Calculated properties

At the r2SCAN level, Al1 Y3 [Pm-3m, no. 221] shows an electron-phonon coupling constant λ of 0.794 and an electrons' mean free path at 300 K of 2.357 nm.
According to r2SCAN, Zr2CS MAX phase [P63/mmc] (-1.5% biaxial strain in the (10-10) plane) has an electron-phonon coupling constant λ of 0.169 and an electrons' mean free path at 300 K of 19.01 nm.
According to r2SCAN, TaGe [P213] has an electron-phonon coupling constant λ of 0.333 and an electrons' mean free path at 300 K of 8.454 nm.
According to PBEsol, Zr3Ga [Pm-3m] (remark: doubtful: two programs disagree under PBEsol) has an electron-phonon coupling constant λ of 0.414.
At the r2SCAN level, CaNiGa2 [Cmcm] shows an electron-phonon coupling constant λ of 0.395 and an electrons' mean free path at 300 K of 7.577 nm.
At the PBEsol level, Ag3 Ir1 [Cmmm, no. 65] shows an electron-phonon coupling constant λ of 0.484 and an electrons' mean free path at 300 K of 9.690 nm.
According to r2SCAN, Pd1 Si2 Ti1 [Pmn2₁, no. 31] has an electron-phonon coupling constant λ of 0.570 and an electrons' mean free path at 300 K of 2.594 nm.
At the PBEsol level, Al5 Cu2 [C2/m, no. 12] shows an electron-phonon coupling constant λ of 0.407 and an electrons' mean free path at 300 K of 13.24 nm.
Experimentally, Ir1 Ti3 (Pm-3n) has an electron–phonon coupling constant of 0.65 (polycrystal, by McMillan's formula, inverted McMillan formula from Tc and the Debye temperature). According to r2SCAN, Ir1 Ti3 [Cmcm, no. 63] has an electron-phonon coupling constant λ of 0.383 and an electrons' mean free path at 300 K of 5.235 nm.
As measured, unstrained Cu (Fm-3m) has an electron–phonon coupling constant of 0.08 (femtosecond pump-probe reflectivity). At the PBEsol level, copper [Fm-3m, no. 225] (uniaxial strain ε = -1% along [110]) shows an electron-phonon coupling constant λ of 0.119 and an electrons' mean free path at 300 K of 41.16 nm.
At the r2SCAN level, HfNbNi [Ima2] (on the lattice of TaNbNi) shows an electron-phonon coupling constant λ of 0.606 and an electrons' mean free path at 300 K of 2.581 nm.
At the r2SCAN level, Ag1 Si1 Y2 [Amm2, no. 38] shows an electron-phonon coupling constant λ of 0.230 and an electrons' mean free path at 300 K of 6.492 nm.
According to r2SCAN, C2 Si1 V1 [Pmn2₁, no. 31] has an electron-phonon coupling constant λ of 0.656 and an electrons' mean free path at 300 K of 1.795 nm.
According to r2SCAN, Ca1 Si2 Y1 [Amm2, no. 38] has an electron-phonon coupling constant λ of 0.362 and an electrons' mean free path at 300 K of 5.590 nm.
According to r2SCAN, InAuNiSn [P3m1] (+0.75% biaxial strain in the (11-20) plane) has an electron-phonon coupling constant λ of 0.421 and an electrons' mean free path at 300 K of 10.86 nm.
According to r2SCAN, Au2 Ba2 Zn1 [Immm, no. 71] has an electron-phonon coupling constant λ of 0.392 and an electrons' mean free path at 300 K of 6.545 nm.
At the r2SCAN level, TaNb2HfN4 [Pmm2] shows an electron-phonon coupling constant λ of 0.300 and an electrons' mean free path at 300 K of 6.022 nm.
At the r2SCAN level, Ba2 Nb1 O6 Ti1 [Fm-3m, no. 225] (at a pressure of 6 GPa) shows an electron-phonon coupling constant λ of 0.178 and an electrons' mean free path at 300 K of 14.48 nm.
At the PBEsol level, Hf2Zr2CN3 [Pmm2] (on the lattice of Hf2Ti2CN3) shows an electron-phonon coupling constant λ of 0.469 and an electrons' mean free path at 300 K of 10.16 nm.
According to r2SCAN, In1 Li2 Rh1 [F-43m, no. 216] has an electron-phonon coupling constant λ of 0.275 and an electrons' mean free path at 300 K of 13.55 nm.
According to r2SCAN, ScNi2In [Fm-3m] has an electron-phonon coupling constant λ of 0.334 and an electrons' mean free path at 300 K of 6.874 nm.
According to r2SCAN, Ni1 Si4 Ti1 [P4/mmm, no. 123] (under biaxial strain of +0.8% in the (100) plane) has an electron-phonon coupling constant λ of 0.240 and an electrons' mean free path at 300 K of 10.81 nm.
According to PBEsol, Ag2PtCuAl2 [C2] (remark: doubtful: the cells may differ in a second way, such as a distortion that only some of them made, so their differences needn't come from the stated change) has an electron-phonon coupling constant λ of 0.404 and an electrons' mean free path at 300 K of 8.920 nm.
At the PBEsol level, Cu3 Pd1 [Cmcm, no. 63] (constrained to the PdZn₃ lattice) shows an electron-phonon coupling constant λ of 0.166 and an electrons' mean free path at 300 K of 21.12 nm.
According to r2SCAN, Hf1 K2 O6 Ta1 [Fm-3m, no. 225] (remark: doubtful) has an electron-phonon coupling constant λ of 0.124 and an electrons' mean free path at 300 K of 6.449 nm.
According to r2SCAN, Ag1 Al5 [C2/m, no. 12] (constrained to the NiAl₅ lattice) has an electron-phonon coupling constant λ of 0.351 and an electrons' mean free path at 300 K of 17.77 nm.
According to PBEsol, B2 ruthenium monosilicide has an electron-phonon coupling constant λ of 0.138 and an electrons' mean free path at 300 K of 44.22 nm.
At the r2SCAN level, Al9 Ti2 W1 [Fmmm, no. 69] shows an electron-phonon coupling constant λ of 0.145 and an electrons' mean free path at 300 K of 13.62 nm.
According to PBEsol, Cd1 Pt2 Sr2 [Immm, no. 71] has an electron-phonon coupling constant λ of 0.260 and an electrons' mean free path at 300 K of 12.33 nm.
According to r2SCAN, N1 V1 W1 [Imma, no. 74] has an electron-phonon coupling constant λ of 0.465 and an electrons' mean free path at 300 K of 5.025 nm.
According to PBEsol, Mo5 Ta1 [Cmmm, no. 65] has an electron-phonon coupling constant λ of 0.298 and an electrons' mean free path at 300 K of 15.02 nm.
At the r2SCAN level, Si2 Ti1 Zr1 [Pmn2₁, no. 31] shows an electron-phonon coupling constant λ of 0.139 and an electrons' mean free path at 300 K of 15.19 nm.